1. cubic sodium orthoantimonate (P-43n), Sn incorporated on the Sb sublattice, 1/4 substitution: r2SCAN substitution energy 2.51 eV
2. manganese orthotitanate spinel (Fd-3m): SevenNet-0 (machine-learned potential) (remark: not the ground state) atomic volume 12.0 Å³/atom; vs measured: volume 11.67 Å³/atom (diffraction)
3. (110)-oriented monoclinic CoNiSi4 surface (C2/m), t_film = 10.8 Å: PBE+rVV10L density of states within about 0.2 eV of the Fermi energy 0.420 states/eV per atom
4. monoclinic SnGeSi6 (Cm): r2SCAN atomic volume 22.0 Å³/atom
5. Sr2Br3I (P-6m2): r2SCAN enthalpy of formation -2.22 eV per atom
6. orthorhombic ScInN2 (Pmmn): PET-MAD-S 1.6 (machine-learned potential) atomic volume 11.9 Å³/atom
7. Mg3Tm (Pm-3m): PBE+U magnetic moment 0.26 μB per atom
8. SnNbS4 (P3m1): rev-vdW-DF2 density of states within about 0.4 eV of the Fermi energy 0.329 states/eV per atom
9. MnCoNi2 (F-43m), (110) surface, 7.9 Å film: PBEsol work function Φ 4.73 eV
10. (010)-oriented orthorhombic HZO surface (Pmmn), t_film = 7.2 Å: PBEsol computed bandgap 3.52 eV
11. InGaPAs (P3m1), (11-20) surface, 4.1 Å film: SevenNet-0+D3(BJ) (machine-learned potential) specific surface energy 0.61 J/m²
12. (110)-oriented tetragonal RuCuAl2 surface (P4/mmm), t_film = 4.3 Å: PBE (remark: doubtful: it includes the strain energy of another functional's geometry) specific surface energy 1.61 J/m²
13. orthorhombic Hf2TiN3 (Immm): r2SCAN (remark: doubtful: it includes the strain energy of another functional's geometry) HfN–TiN mixing energy (Fm-3m endmembers as reference) 4.218 meV/atom
14. (110)-oriented inverse Heusler Mn2CoSi surface (F-43m), t_film = 6.0 Å: r2SCAN magnetic moment 2.02 μB per atom
15. (11-20)-oriented rhombohedral RuCuAl4 surface (R-3m), t_film = 8.1 Å: PBE work function Φ 4.19 eV
16. rhombohedral InGaS2 (R3m), 2D sheet, layer count 2: SCAN (remark: doubtful) ionization energy 6.65 eV
17. Co3Al2Fe (P-3m1): PBE (remark: doubtful: it includes the strain energy of another functional's geometry) enthalpy of formation -0.43 eV per atom
18. (10-10)-oriented wurtzite SiGe surface (P63mc), H-terminated 10.2 Å slab: PBEsol EA 3.65 eV
19. tetragonal CsPbBrCl2 (P4/mmm): PET-OMat-S+D3(BJ) (machine-learned potential) (remark: doubtful: the cell and its end members may not have kept one structure) CsPbBr3–CsPbCl3 mixing energy (Pm-3m endmembers as reference) 1.828 meV/atom
20. In4AlGaN6 (Cm), neutral N interstitial, 36-atom cell: PBE largest displacement magnitude among host-lattice atoms 0.607 Å
21. (001)-oriented theta-alumina surface, t_film = 16.4 Å: PBEsol specific surface energy 1.67 J/m²; vs measured: Al2O3 (phase not stated): mean surface energy 0.905 J/m² (face)
22. orthorhombic PtAgCuZn (Pmm2): PBEsol (remark: without LO-TO splitting) ω_max(Γ) 203 cm-1
23. (010)-oriented monoclinic Be3ZnSTeSe2 surface (Cm), t_film = 15.2 Å: HSE06@PBE computed direct band gap 2.516 eV
24. (110)-oriented orthorhombic GeSiO4 surface (C2221), t_film = 10.0 Å: PBE (remark: doubtful: it includes the strain energy of another functional's geometry) specific surface energy 1.11 J/m²